Simulation summary

* InGa4P5 (R3m): SCAN directional harmonic mean hole mass ⟨1/mh*⟩⁻¹ 0.274 m₀
* monoclinic Ge1 N8 Si5 (Pm, monoclinic), +1.5% isotropic strain within the (001) plane: GFN1-xTB (tight binding) directional harmonic mean hole mass ⟨1/mh*⟩⁻¹ 1.834 m₀, ΔE vs. the undeformed cell 5.108 meV per atom, half-trace of the in-plane stress tensor (compression negative) 4.661 GPa
* GaAlP2 (Pmc21): GGA-PBEsol directional harmonic mean hole mass ⟨1/mh*⟩⁻¹ 0.344 m₀
* orthorhombic K2Te3 (dipotassium tritelluride) (Pnma, orthorhombic), +1.2% shear, axes [010] and [001]: GGA-PBEsol directional harmonic mean hole mass ⟨1/mh*⟩⁻¹ 1.259 m₀, ΔE vs. the undeformed cell 0.113 meV per atom, shear stress σs 0.084 GPa
* monoclinic Al1 In1 N2 (Cm, monoclinic): PBE+D3 directional harmonic mean hole mass ⟨1/mh*⟩⁻¹ 1.339 m₀
* trigonal Ge2 K2 O7 Si2 (P-3m1, trigonal): GGA-PBE directional harmonic mean hole mass ⟨1/mh*⟩⁻¹ 2.496 m₀
* cubic caesium lead bromide (Pm-3m, cubic), under uniaxial strain of +0.8% in the [111] direction: GGA-PBE directional harmonic mean hole mass ⟨1/mh*⟩⁻¹ 0.181 m₀, ΔE vs. the undeformed cell 0.099 meV per atom, axial stress under uniaxial loading (tensile positive) 0.092 GPa [measured: unstrained CsPbBr3 (Pnma): hole mass 0.24 m_e (single crystal, angle-resolved photoelectron spectroscopy)]
* ScInN2 (P3m1): r²SCAN directional harmonic mean hole mass ⟨1/mh*⟩⁻¹ 0.430 m₀
* Ga3Al3NP5 (Pmm2): GGA-PBE directional harmonic mean hole mass ⟨1/mh*⟩⁻¹ 0.294 m₀
* orthorhombic Cd7 S3 Se2 Te2 (Imm2, orthorhombic), +0.5% isotropic strain within the (010) plane: PBE+D3(BJ) directional harmonic mean hole mass ⟨1/mh*⟩⁻¹ 0.399 m₀
* Sn2HfTiO6 (Amm2), -1.2% uniaxial strain along [001]: GGA-PBEsol directional harmonic mean hole mass ⟨1/mh*⟩⁻¹ 0.470 m₀, ΔE vs. the undeformed cell 0.848 meV per atom, axial stress under uniaxial loading (tensile positive) -1.474 GPa
* tetragonal Mn1 Rb1 Sb1 (P4/nmm, tetragonal), biaxially strained by +3% in the (001) plane, cell otherwise fixed: GGA-PBEsol (remark: doubtful) directional harmonic mean hole mass ⟨1/mh*⟩⁻¹ 0.854 m₀, ΔE vs. the undeformed cell 8.893 meV per atom
* rhombohedral Al1 Ga1 In2 O6 (R3, rhombohedral): GGA-PBEsol directional harmonic mean hole mass ⟨1/mh*⟩⁻¹ 1.669 m₀
* monoclinic Nb1 O8 Ta1 Y2 (C2, monoclinic): GGA-PBE directional harmonic mean hole mass ⟨1/mh*⟩⁻¹ 1.832 m₀
* cubic Pb2ZrTiO6 (lead zirconate titanate 50/50) (Fm-3m, cubic): GGA-PBEsol directional harmonic mean hole mass ⟨1/mh*⟩⁻¹ 0.430 m₀
* orthorhombic O6 Si2 Sn1 (C222, orthorhombic), with the lattice vectors of GeSi2O6: GGA-PBE (remark: doubtful) directional harmonic mean hole mass ⟨1/mh*⟩⁻¹ 2.135 m₀
* SrCaTi2O6 (I-42m): GGA-PBEsol (remark: doubtful) directional harmonic mean hole mass ⟨1/mh*⟩⁻¹ 1.851 m₀
* monoclinic Mg1 Te2 Zn1 (Cm, monoclinic): r²SCAN directional harmonic mean hole mass ⟨1/mh*⟩⁻¹ 0.369 m₀
* tetragonal Al2 Lu1 O6 Y1 (I-42m, tetragonal), with the lattice vectors of LaLuAl2O6: LDA directional harmonic mean hole mass ⟨1/mh*⟩⁻¹ 0.981 m₀
* cubic Hf1 O6 Sr2 Zr1 (Fm-3m, cubic): PBE+rVV10L directional harmonic mean hole mass ⟨1/mh*⟩⁻¹ 1.247 m₀
* K2AgAlCl6 (Fm-3m), +0.8% biaxial strain in the (001) plane: LDA (remark: doubtful) directional harmonic mean hole mass ⟨1/mh*⟩⁻¹ 0.988 m₀
* zinc-blende aluminum monophosphide: revPBE directional harmonic mean hole mass ⟨1/mh*⟩⁻¹ 0.345 m₀
* tetragonal Ruddlesden-Popper Sr3Hf2O7 (I4/mmm), -1.2% uniaxial strain along [110]: GGA-PBE directional harmonic mean hole mass ⟨1/mh*⟩⁻¹ 1.415 m₀, ΔE vs. the undeformed cell 1.353 meV per atom, axial stress under uniaxial loading (tensile positive) -2.289 GPa
* monoclinic Al2 O6 Sc1 Y1 (P21/c, monoclinic), at 7.5 gigapascals: GGA-PBE directional harmonic mean hole mass ⟨1/mh*⟩⁻¹ 1.160 m₀